DFT results

Formula, Symmetry, System, Method, Remark, Result, measured
Y-Mn-Al compound YMn2Al3, "P6/mmm, No. 191", -, DFT-PBEsol, -, cell volume per atom 16.8 Å^3/atom, -
PdTaVS6 (palladium tantalum vanadium sulfide), -, atomically thin sheet, DFT (LDA), -, formation energy per atom -0.73 eV/atom, -
CdZnSSe, "Pmm2, No. 25", +0.75% biaxial strain in the (100) plane, DFT-PBEsol, -, cell volume per atom 23.7 Å^3/atom, -
Ge5C7, "Cm, No. 8", at 6 GPa, DFT-r2SCAN, -, cell volume per atom 11.6 Å^3/atom, -
Sr2CaWO6, Pmmn, -, DFT-PBE, -, electron effective mass 1.28 m0, -
TiSiO4, "C2, No. 5", at 4 GPa, vdW-DF-cx, -, electron effective mass 4.00 m0, -
Tl2SbCl, P-6m2, -, DFT (LDA), -, formation energy per atom -0.25 eV/atom, -
Hf3TiCN3, P4mm, +2% biaxial strain in the (110) plane, DFT-PBE, -, D(E) averaged from about 0.2 eV below to about 0.2 eV above E_F 0.329 states/eV per atom; E(ε) − E(0) 15.55 meV/atom; mean in-plane stress (negative in compression) 10.31 GPa, -
CuTiO2 (copper titanium oxide), "R-3m, No. 166", -, DFT-PBEsol, -, lattice constant a 2.914 angstrom; lattice parameter c 17.88 angstrom; density ρ 5.434 g cm⁻³; average nearest-neighbour interatomic distance 1.900 angstrom; shortest O nearest-neighbour distance 1.860 angstrom; first-shell O bond distance (max.) 2.021 angstrom, -
Li8SnO6 (lithium tin oxide), "R-3, No. 148", at 9 GPa, MACE-MPA-0 (machine-learned potential), -, cell volume per atom 8.5 Å^3/atom, Li8SnO6 (R-3) at ambient pressure: volume 8.77 Å³/atom (diffraction)
SnSiO4, P2, -, PBEsol+D3, -, calculated bandgap 2.12 eV, -
TiMo3S4Se4, "Pmm2, No. 25", "+3% biaxial strain in the (010) plane, other dimensions held", DFT (LDA), "doubtful: the average over energy may be far from the value at the Fermi level itself, and can even change the other way", D(E) averaged from about 0.4 eV below to about 0.4 eV above E_F 0.343 states/eV per atom, -
Na3BiSe3 (sodium bismuth selenide), "P2_13, No. 198", -, DFT (LDA), -, m_h* (harmonic average over directions) 1.093 m0, -
InGa5SbAs5, "P3m1, No. 156", +2% biaxial strain in the (0001) plane, PET-MAD-S 1.6+D3(BJ) (machine-learned potential), -, E(ε) − E(0) 7.935 meV/atom; mean in-plane stress (negative in compression) 2.542 GPa, -
wurtzite SiGe, "P6_3mc, No. 186", -, DFT (LDA), doubtful: it includes the strain energy of another functional's geometry, ΔE (vs. P-3m1 phase) 0.79 meV/atom, -
ZrPtNi2Si4 (zirconium platinum nickel silicide), "Pm, No. 6", -, TPSS, -, D(E) averaged from about 0.2 eV below to about 0.2 eV above E_F 0.377 states/eV per atom, -
KTlBr2 (potassium thallium bromide), "P-3m1, No. 164", -, SevenNet-l3i5 (machine-learned potential), -, incompressibility 15 GPa, -
Ge5Si3, "P3m1, No. 156", -, GFN1-xTB (tight binding), doubtful: the gap is so narrow that the bands may be crossed or inverted, calculated bandgap 0.06 eV, -
Fe-Co-Ni compound Fe4Co3Ni, "P4/mmm, No. 123", -, PET-OMat-S (machine-learned potential), -, Voigt–Reuss–Hill shear modulus 49.92 GPa; Young's modulus (Voigt–Reuss–Hill average) 136.3 GPa; C11 186.2 GPa; C12 151.4 GPa; C13 163.6 GPa; C33 186.4 GPa, -
GeSi2, "Imm2, No. 44", -, DFT-PBEsol, without LO-TO splitting, top zone-centre optical mode 479 cm^-1, -
Ga5AlP6 (gallium aluminum phosphide), "Cm, No. 8", -2% uniaxial strain along [010], PBE+D3, -, electron effective mass 0.33 m0, -
GeSi3, "R3m, No. 160", +3% biaxial strain in the (0001) plane, PET-MAD-S 1.6 (machine-learned potential), without LO-TO splitting, top zone-centre optical mode 478 cm^-1, "Si0.75Ge0.25 (diamond-type random alloy, Fd-3m): highest zone-centre phonon 502 cm⁻¹ (film, 300 K, Raman scattering)"
Ni-Cu-In compound Ni5Cu3In4, "P3m1, No. 156", -, LAK, doubtful: it includes the strain energy of another functional's geometry, formation energy per atom 0.07 eV/atom, -
CdMnSeTe, "R3m, No. 160", "+2% uniaxial strain along [0001], other dimensions held", DFT-PBEsol, not the ground state, calculated bandgap 0.30 eV, -